InCrSe3 (space group Cmc21) by rev-vdW-DF2 => formation energy per atom -0.44 eV/atom
AlCuPt (space group F-43m) by HSE => computed band gap 0.00 eV
K2HF (space group R-3m), V_K^{0}, 52-atom supercell by r²SCAN => mean outward NN displacement Δr around the defect 0.231 Å, displacement d_max of the most displaced host atom 0.255 Å
Al5Ag4 (space group I4/mmm), (100)-oriented surface, 17.1 Å thick film by r²SCAN => mean nearest-neighbour distance 2.767 Å, extent of the slab's atomic coordinates along the surface normal 15.67 Å, min. internuclear distance 2.706 Å
InPt2Gd (space group P63/mmc), (10-10)-oriented surface, 7.9 Å thick film by GGA-PBEsol => DOS near E_F (about ±0.2 eV) 0.665 states/eV per atom, spin polarization around the Fermi energy -21.43 %, largest atomic spin magnetic moment 6.963 Bohr magnetons
VTa2C2 (space group R-3m), (11-20)-oriented surface, 4.6 Å thick film by HISS+SOC (remark: doubtful: it includes the strain energy of another functional's geometry) => surface energy γ 3.77 J m-2
ZnSc3N (space group Imma) by r²SCAN => formation energy per atom -1.13 eV/atom
InAu2AgSb2 (space group P-4m2), Li_Ag, substituted fraction x = 1/4 by r²SCAN => DOS near E_F (about ±0.4 eV) 0.324 states/eV per atom
barium manganese niobate (space group P-3m1), V_O^{0} (next to 1 Mn and 1 Nb), 30-atom supercell by r²SCAN => mean outward NN displacement Δr around the defect 0.110 Å, displacement d_max of the most displaced host atom 0.137 Å
SrScP, (100) film, about 10 Å thick (on the ordered crystal's own axes), with Zr for the outermost Sc by GGA-PBEsol => mean nearest-neighbour distance 2.780 Å, thickness between the outermost atoms 8.486 Å, distance from a substituent to the closest unsubstituted atom of the slab 2.524 Å
kesterite Cu2ZnGeS4 (space group I-4) by HSE => computed widest DOS gap near the Fermi level E_F 1.959 eV, computed HOMO-LUMO gap 1.959 eV [experiment: band gap = 2.25 eV (single crystal, spectroscopic ellipsometry at room temperature)]
CoPd6Sb (space group P4/mmm) by SOGGA11 => DOS near E_F (about ±0.4 eV) 1.133 states/eV per atom, spin polarization around the Fermi energy -43.32 %, largest atomic spin magnetic moment 2.141 Bohr magnetons